## Hg2 Mg1 Te4 Zn1 (Pmm2)
HSE06 results
length of lattice vector a: 4.548 Å
unit-cell parameter b: 9.124 Å
lattice constant c: 6.411 Å
volumetric mass density: 6.251 g/cm3
average nearest-neighbour interatomic distance: 2.739 Å
smallest first-neighbour distance of tellurium: 2.666 Å

## As1 Au1 Sr1 (P6̄m2), +2.4% equibiaxial strain in (0001)
r2SCAN results
length of lattice vector a: 4.559 Å
lattice constant c: 4.319 Å
volumetric mass density: 7.680 g/cm3
average nearest-neighbour interatomic distance: 2.890 Å
smallest first-neighbour distance of gold: 2.632 Å
longest Au–neighbour distance in the first coordination sphere: 2.632 Å

## Co1 Ga5 U1 (P4/mmm), ε_[001] = +2%, uniaxial
r2SCAN results
length of lattice vector a: 4.180 Å
lattice constant c: 6.760 Å
volumetric mass density: 9.076 g/cm3
average nearest-neighbour interatomic distance: 2.599 Å
smallest first-neighbour distance of cobalt: 2.457 Å
longest Co–neighbour distance in the first coordination sphere: 2.457 Å
experiment: unstrained Co1 Ga5 U1 (HoGa5Co type, P4/mmm): density 8.88 g/cm³ (single crystal, X-ray density, X-ray diffraction); unstrained Co1 Ga5 U1 (P4/mmm): a = 4.236, c = 6.728 Å (diffraction)

## Ca1 Sr1 Te4 (P4/nbm), ε_[110] = +0.8%, uniaxial
HSE06 results
length of lattice vector a: 6.970 Å
lattice constant c: 8.220 Å
volumetric mass density: 5.307 g/cm3
average nearest-neighbour interatomic distance: 2.976 Å
smallest first-neighbour distance of calcium: 3.323 Å
longest Ca–neighbour distance in the first coordination sphere: 3.334 Å

## C₂H₄N₂Se₂ (P2₁/c), at p = 2 GPa
HSE06+D3 results
length of lattice vector a: 3.869 Å
unit-cell parameter b: 7.766 Å
lattice constant c: 8.282 Å
volumetric mass density: 2.941 g/cm3
average nearest-neighbour interatomic distance: 1.206 Å
smallest first-neighbour distance of hydrogen: 1.031 Å

## Ba1 Ca1 Pb1 (Pnma), at p = 2 GPa
r2SCAN results
length of lattice vector a: 8.756 Å
unit-cell parameter b: 5.270 Å
lattice constant c: 9.504 Å
volumetric mass density: 5.825 g/cm3
average nearest-neighbour interatomic distance: 3.328 Å
smallest first-neighbour distance of barium: 3.552 Å

## Cs1 Cu2 P1 (I4₁/amd)
HSE06 results
length of lattice vector a: 7.638 Å
lattice constant c: 8.445 Å
volumetric mass density: 3.923 g/cm3
average nearest-neighbour interatomic distance: 2.561 Å
smallest first-neighbour distance of copper: 2.182 Å
longest Cu–neighbour distance in the first coordination sphere: 2.182 Å

## Ca4 Ge1 Sn1 Te6 (C2/m)
HSE06 results
length of lattice vector a: 7.732 Å
unit-cell parameter b: 13.46 Å
lattice constant c: 7.728 Å
volumetric mass density: 4.885 g/cm3
average nearest-neighbour interatomic distance: 3.108 Å
conventional unit-cell parameter β: 109.2 degrees

## In1 S1 Sb1 Te2 (Cm)
PBEsol results
length of lattice vector a: 18.68 Å
unit-cell parameter b: 4.211 Å
lattice constant c: 7.132 Å
volumetric mass density: 6.251 g/cm3
average nearest-neighbour interatomic distance: 2.766 Å
conventional unit-cell parameter β: 97.22 degrees

## MoO3 (Cmcm)
r²SCAN+rVV10 results
length of lattice vector a: 3.749 Å
unit-cell parameter b: 13.96 Å
lattice constant c: 3.733 Å
volumetric mass density: 4.893 g/cm3
average nearest-neighbour interatomic distance: 1.793 Å
smallest first-neighbour distance of oxygen: 1.669 Å
experiment: MoO3 (orthorhombic, Pnma): density 4.71 g/cm³

## Hf1 O8 Ti3 (Cm), -1% equibiaxial strain in (100)
r2SCAN results
length of lattice vector a: 10.66 Å
unit-cell parameter b: 3.807 Å
lattice constant c: 7.579 Å
volumetric mass density: 5.194 g/cm3
average nearest-neighbour interatomic distance: 1.933 Å
smallest first-neighbour distance of hafnium: 1.982 Å

## In5SnSb2AsTe (P1), +3% biaxial strain in the (001) plane
r2SCAN results
length of lattice vector a: 6.698 Å
unit-cell parameter b: 8.191 Å
lattice constant c: 7.823 Å
volumetric mass density: 5.334 g/cm3
average nearest-neighbour interatomic distance: 2.779 Å
smallest first-neighbour distance of antimony: 2.857 Å

## Mg2Hg3ZnS6 (P3m1), at 1 GPa
HSE06 results
length of lattice vector a: 4.052 Å
lattice constant c: 19.83 Å
volumetric mass density: 5.346 g/cm3
average nearest-neighbour interatomic distance: 2.455 Å
smallest first-neighbour distance of mercury: 2.528 Å
longest Hg–neighbour distance in the first coordination sphere: 2.540 Å

## Cd1 Mg1 O4 Zn2 (P3m1)
r2SCAN results
length of lattice vector a: 3.317 Å
lattice constant c: 10.84 Å
volumetric mass density: 5.328 g/cm3
average nearest-neighbour interatomic distance: 1.991 Å

## Ta1 V2 (Cmmm), ε_[100] = +1.6%, uniaxial
r2SCAN results
length of lattice vector a: 4.472 Å
unit-cell parameter b: 13.00 Å
lattice constant c: 3.104 Å
volumetric mass density: 10.41 g/cm3
average nearest-neighbour interatomic distance: 2.602 Å
smallest first-neighbour distance of tantalum: 2.657 Å

## Cd4 S3 Te3 Zn2 (Cm), +0.5% equibiaxial strain in (001)
HSE06 results
length of lattice vector a: 22.89 Å
unit-cell parameter b: 4.276 Å
lattice constant c: 6.899 Å
volumetric mass density: 5.210 g/cm3
average nearest-neighbour interatomic distance: 2.548 Å
smallest first-neighbour distance of sulfur: 2.435 Å